Q: What does PBEsol give for CaCd₅As₄ (space group P-3m1, no. 164)?
A: The formation energy per atom is -0.29 eV/atom.

Q: What does PBEsol give for FeCoSi (space group P3m1, no. 156)?
A: The calculated density is 7.481 g cm⁻³, the mean NN distance is 2.364 Å, the cell parameter a is 3.901 Å, the lattice parameter c is 4.813 Å and the average of the 14 shortest interatomic distances from the Si site is 2.561 Å.

Task: estimate the rVV10 result for C₆N₆O₃ (space group P2₁/c, no. 14) (at p = 6 GPa) (remark: without LO-TO splitting).
Answer: ω_max(Γ) 2273 1/cm

Task: estimate the SevenNet-0 (machine-learned potential) result for CrPd₂ (space group Fmmm, no. 69).
Answer: G_H 53.59 GPa, modulus of elasticity (Hill average) 148.3 GPa, ω_max(Γ) of the simulation cell 240.8 1/cm, Poisson's ratio (Voigt–Reuss–Hill average) 0.384, longitudinal wave velocity of the polycrystalline aggregate 5.235 km/s and transverse wave speed c_T in a polycrystalline solid 2.273 km/s

Q: What does LDA give for CaPtSe₃ (space group P6₃/mmc, no. 194) (remark: doubtful: it includes the strain energy of another functional's geometry)?
A: The formation energy per atom is -0.67 eV/atom.

Q: What does PET-OMat-S (machine-learned potential) give for CrTi₅MoN₇ (space group R3m, no. 160)?
A: The G_H is 131.8 GPa, the modulus of elasticity (Hill average) is 340.7 GPa, the elastic stiffness constant C11 is 448.3 GPa, the elastic stiffness constant C12 is 168.2 GPa, the elastic stiffness constant C13 is 206.9 GPa and the elastic stiffness constant C33 is 402.1 GPa.

Task: estimate the PBEsol result for Co₂B (space group I4/mcm, no. 140) (ε_[110] = +1%, uniaxial).
Answer: V/N 8.4 Å³ per atom
As measured, unstrained Co2B (I4/mcm) has a volume of 8.85 Å³/atom (diffraction).

Task: estimate the PBEsol result for YSc₃Ru₆Ni₂ (space group R3m, no. 160).
Answer: N(E) within ~0.4 eV of E_F 0.852 states/eV per atom

Q: What does PET-OMat-S (machine-learned potential) give for Pt₄AuCu₅ (space group P4/mmm, no. 123)?
A: The elastic stiffness constant C44 is 77.54 GPa, the Poisson's ratio (Voigt–Reuss–Hill average) is 0.365, the longitudinal wave velocity of the polycrystalline aggregate is 3.999 km/s, the transverse wave speed c_T in a polycrystalline solid is 1.843 km/s and the elastic-constant Debye temperature T_D is 256.5 K.

Q: What does HSE06 give for CuLi₂InF₆ (space group R3, no. 146)?
A: The calculated VBM–CBM gap is 2.12 eV.

Q: What does HISS+SOC give for MgCd₂Te₃ (space group C2, no. 5)?
A: The calculated VBM–CBM gap is 1.70 eV.

Task: estimate the r2SCAN result for ScTi₃Si₂ (space group Fmm2, no. 42).
Answer: calculated VBM–CBM gap 0.00 eV

Q: What does PBEsol give for MgAlInSiO6 (space group R3)?
A: The calculated minimum direct band gap is 3.700 eV.

Q: What does r2SCAN give for InAl2 (space group P-3m1) (-1% biaxial strain in the (0001) plane)?
A: The cell parameter a is 2.979 Å, the lattice parameter c is 7.497 Å, the calculated density is 4.864 g cm⁻³, the mean NN distance is 2.875 Å, the smallest first-neighbour distance of indium is 2.979 Å and the first-shell In bond distance (max.) is 3.142 Å.

Q: What does r2SCAN give for CoNi₂Ge₄ (space group R-3m, no. 166)?
A: The calculated density is 7.778 g cm⁻³, the mean NN distance is 2.379 Å, the cell parameter a is 3.708 Å, the lattice parameter c is 25.11 Å and the average of the 8 shortest interatomic distances from the Co site is 2.421 Å.

Q: What does r2SCAN give for Ni₇Sn (space group P-6m2, no. 187) (biaxially strained by -2.4% in the (0001) plane)?
A: The total magnetic moment per atom is 0.42 μ_B/atom.